First-principles data

Calculations on trigonal SnCl2 (P-3m1, No. 164) with HSE06+D3 yield a V/N of 29.3 A^3/atom. As measured, SnCl2 (Pnma) has a volume of 26.49 Å³/atom (diffraction).
With r2SCAN+rVV10, we obtain for the (012) face of triclinic N2O7S3F6 (P1, No. 1) an E_surf of 0.11 J/m².
Calculations on Cs2MgTe2 (P42/mnm) with r2SCAN+rVV10 yield a calculated bandgap energy of 1.44 eV.
Calculations on the (101) face of monoclinic V3O (P21/m, No. 11) with r2SCAN yield an E_surf of 2.13 J/m².
With DD-RSH-CAM with spin-orbit coupling, we obtain for GaSbO4 (I41md) a calculated energy by which the lowest direct gap exceeds the band gap with the DD-RSH-CAM functional of 0.00 eV.
Calculations on Fe2W3O12 (Pbcn) (element: Li) with r2SCAN+U yield a mean lithium binding energy at interstitial sites of 3.01 eV, an average Li intercalation voltage of 3.01 V, a volumetric strain ΔV/V_0 due to filling with Li of 1.6 %, a lithium atoms accommodated per host formula unit of 2 and an E_hull of the Li-filled phase (that phase excluded from the hull) of 53 meV atom⁻¹.
Calculations on tetragonal AgY2KO5 (P4/mbm, No. 127) with r2SCAN yield a mass density of 5.42 g/cm³, an energy above the convex hull of competing phases of 58 meV atom⁻¹ and a cohesive energy of the solid of 5.35 eV atom⁻¹.
With r2SCAN, we obtain for rhombohedral NbTa4C5 (R-3m, No. 166) a net magnetic moment μ of 0.00 μB per atom.
With the study of a defect (r2SCAN, against HSE06's band edges, with one trapped carrier's self-interaction removed), we obtain for a N dopant on an O site in rhombohedral TaMgLaPbO6 (R3, No. 146) a defect formation energy E_f (E_F at midgap, most favorable chemical potentials) of 2.41 eV.
With r2SCAN, we obtain for hexagonal NbTaC2 (P63/mmc, No. 194) a mass density of 11.10 g/cm³, an energy above the convex hull of competing phases of 66 meV atom⁻¹, a cohesive energy of the solid of 8.02 eV atom⁻¹ and an electronic density of states at the Fermi level N(E_F) of 0.22 per eV per atom.
Calculations on a neutral Te vacancy in ZnBe4Te5 (I-4) (Te-rich) with HSE06 yield an E_form of 3.97 eV.
With r2SCAN, we obtain for tetragonal Zr4BN (P-4m2, No. 115) a mass density of 6.11 g/cm³, an energy above the convex hull of competing phases of 93 meV atom⁻¹, a cohesive energy of the solid of 6.49 eV atom⁻¹ and an electronic density of states at the Fermi level N(E_F) of 0.41 per eV per atom.